{"compound": "PbMoF6", "space_group": "P312", "method": "PET-OMat-S (machine-learned potential)", "remark": "without LO-TO splitting", "highest-frequency Γ mode without LO–TO splitting [1/cm]": 568}
{"compound": "Ru4Nb3C6", "space_group": "R-3m", "method": "PET-OMAD-S (machine-learned potential)", "remark": "without LO-TO splitting", "highest-frequency Γ mode without LO–TO splitting [1/cm]": 684}
{"compound": "GaAl3SbAs3", "space_group": "P3m1", "method": "PET-OMAD-S (machine-learned potential)", "remark": "without LO-TO splitting", "highest-frequency Γ mode without LO–TO splitting [1/cm]": 353}
{"compound": "COS", "space_group": "R3m", "system": "at 1 GPa", "experiment": "COS (R3m): highest zone-centre phonon = 2004 cm⁻¹ (film, 65 K, infrared transmission at normal incidence)", "method": "r²SCAN+D3(BJ)", "remark": "without LO-TO splitting", "highest-frequency Γ mode without LO–TO splitting [1/cm]": 2051}
{"compound": "Sn3As4", "space_group": "P-43m", "system": "at 1 GPa", "method": "MACE-MPA-0+D3(BJ) (machine-learned potential)", "remark": "without LO-TO splitting", "highest-frequency Γ mode without LO–TO splitting [1/cm]": 213}
{"compound": "ZnNi5", "space_group": "P-62m", "method": "PET-OMat-S (machine-learned potential)", "remark": "without LO-TO splitting", "highest-frequency Γ mode without LO–TO splitting [1/cm]": 283}
{"compound": "PdIrSi2", "space_group": "P4mm", "method": "DFT-LDA", "remark": "without LO-TO splitting", "highest-frequency Γ mode without LO–TO splitting [1/cm]": 380}
{"compound": "EuNiGa6", "space_group": "P4/mmm", "method": "r²SCAN", "remark": "without LO-TO splitting", "highest-frequency Γ mode without LO–TO splitting [1/cm]": 262}